Task: estimate the PET-OMat-S (machine-learned potential) result for CaLaGa4 [Imm2] (remark: doubtful: it relaxed to a cell whose proportions differ from the given one's by over 8%).
Answer: Voigt–Reuss–Hill shear modulus 32.20 GPa, VRH Young's modulus 80.30 GPa, ν_VRH 0.247, polycrystalline longitudinal sound velocity 4.121 km s⁻¹, isotropic aggregate V_S 2.389 km s⁻¹ and Debye temperature Θ_D from the average sound velocity 279.8 K

Q: What does PBEsol give for NiCu [Pm-3m]?
A: The volume is 11 Å³ per atom.

Q: What does GAM give for BeMg3TeS3 [R3m]?
A: The electron effective mass m* is 0.35 m₀.

Q: What does HSE06+D3(BJ) give for C2ClNO [P-1] (at 6 GPa)?
A: The volume is 13 Å³ per atom.

Q: What does MACE-MPA-0 (machine-learned potential) give for MoPAs [Cmc21] (-0.75% biaxial strain in the (001) plane)?
A: The elastic strain energy is 1.458 meV per atom and the average in-plane stress (tensile positive) is -2.024 GPa.

Q: What does PBEsol give for ordered In0.5Al0.5BP2 [Pm]?
A: The polycrystalline longitudinal sound velocity is 6.952 km s⁻¹, the isotropic aggregate V_S is 4.004 km s⁻¹ and the Debye temperature Θ_D from the average sound velocity is 517.0 K.

Task: estimate the r²SCAN+rVV10 result for Hf3Zr2TiAu3Cu3 [Cmm2].
Answer: electronic density of states near the Fermi level (within about 0.4 eV) 0.508 states/eV per atom and alloy formation enthalpy from the P4mm parent compounds HfTiAuCu and HfZrAuCu 9.129 meV per atom

Q: What does LDA give for GeHfO4 [Cmmm] (remark: doubtful: it includes the strain energy of another functional's geometry)?
A: The ΔH_f is -2.9 eV atom⁻¹.

Task: estimate the PBEsol result for Sn2PbSi [I-42d].
Answer: volume 32 Å³ per atom

Task: estimate the HISS result for ordered Pt4NiZn0.5Hg0.5 [I4/mmm].
Answer: magnetization M 0.3 Bohr magnetons per atom

Task: estimate the EAM (force field) result for TaW3 [Immm] (-2% biaxial strain in the (001) plane).
Answer: lowest optical phonon frequency at Γ (imaginary shown as negative) 116.7 cm-1

Task: estimate the PET-MAD-S 1.6 (machine-learned potential) result for Rb2PbCl6 [Fm-3m].
Answer: volume 30 Å³ per atom
Experimentally, it has a volume of 29.46 Å³/atom (diffraction).

Task: estimate the HSE06 result for MgCuSe2 [Cm].
Answer: volume 23 Å³ per atom

Q: What does LDA give for Mg2HgSn [Fm-3m]?
A: The Voigt–Reuss–Hill shear modulus is 19.70 GPa, the VRH Young's modulus is 52.72 GPa, the elastic modulus C11 is 86.50 GPa, the elastic modulus C12 is 38.22 GPa, the elastic modulus C44 is 17.19 GPa and the ν_VRH is 0.338.

Task: estimate the r2SCAN result for SrAuSb [P-6m2] (uniaxial [11-20] strain of -0.8%).
Answer: electronic density of states near the Fermi level (within about 0.2 eV) 0.152 states/eV per atom, elastic strain energy 0.614 meV per atom and uniaxial normal stress (compression negative) -0.832 GPa

Q: What does r2SCAN give for As2Se5 [Fdd2] (remark: without LO-TO splitting)?
A: The highest-frequency Γ mode without LO–TO splitting is 297 cm-1.

Q: What does HSE06 give for HfWSi2C4 [P3m1]?
A: The lowest optical phonon frequency at Γ (imaginary shown as negative) is 55.04 cm-1.

Task: estimate the PET-MAD-S 1.6 (machine-learned potential) result for NbWMo4 [P3m1].
Answer: elastic modulus C44 89.82 GPa, ν_VRH 0.294, polycrystalline longitudinal sound velocity 5.067 km s⁻¹, isotropic aggregate V_S 2.736 km s⁻¹ and Debye temperature Θ_D from the average sound velocity 359.9 K

Q: What does optB86b-vdW give for TiIrAl3 [P3m1]?
A: The electronic density of states near the Fermi level (within about 0.2 eV) is 0.588 states/eV per atom.

Task: estimate the rVV10 result for LiScNiPb [F-43m].
Answer: volume 17 Å³ per atom

Task: estimate the PBEsol+DMFT result for NiSi2 [Fm-3m].
Answer: largest long-lived d-shell local moment in the paramagnetic state 0.033 μB, maximum short-time (τ = 0) d-shell moment 0.971 μB and quasiparticle mass enhancement 1/Z 1.060

Q: What does HSE06 give for AlTaGe [P4/nmm]?
A: The calculated E_gap is 0.0 eV.

Task: estimate the HSE06 result for ScTaO4 [Pnc2].
Answer: volume 12 Å³ per atom

Task: estimate the SevenNet-0+D3(BJ) (machine-learned potential) result for Sr4Sb2O [I4mm] (uniaxial [001] strain of +2%).
Answer: volume 30 Å³ per atom

Q: What does optB86b-vdW give for Cd2Pb2ZnSe5 [R3m]?
A: The calculated E_gap is 0.6 eV.

Task: estimate the SevenNet-l3i5 (machine-learned potential) result for TaIrPtZn [I-4m2].
Answer: volume 15 Å³ per atom

Q: What does LDA give for CuIn4AlSe8 [P-42m] (remark: doubtful: the gap is so narrow that the bands may be inverted)?
A: The hole conductivity effective mass (directional harmonic mean) is 0.182 m₀.

Q: What does r²SCAN+SOC give for CaMnTe2O8 [C2/m]?
A: The maximum atom-resolved spin moment is 2.780 μB and the maximum absolute site-resolved orbital moment m_orb is 0.015 μB.

Q: What does Stillinger-Weber (force field) give for CdZn4Se5 [R3m] (-2.25% biaxial strain in the (0001) plane, other dimensions held)?
A: The elastic strain energy is 11.36 meV per atom and the average in-plane stress (tensile positive) is -3.464 GPa.

Task: estimate the HSE06 result for CaLa2Ir [R3m] (4 GPa) (remark: without LO-TO splitting).
Answer: highest-frequency Γ mode without LO–TO splitting 151 cm-1

Task: estimate the r²SCAN+SOC result for ordered CsIn0.5Ga0.5Se2 [C2].
Answer: alloy formation enthalpy from the C2/c parent compounds CsInSe2 and CsGaSe2 4.758 meV per atom

Q: What does PET-OMat-S+D3(BJ) (machine-learned potential) give for ordered BiSI0.25Cl0.75 [P3m1]?
A: The Voigt–Reuss–Hill shear modulus is 10.56 GPa, the VRH Young's modulus is 26.89 GPa, the elastic modulus C11 is 59.18 GPa, the elastic modulus C12 is 20.33 GPa, the elastic modulus C13 is 9.80 GPa and the elastic modulus C33 is 17.09 GPa.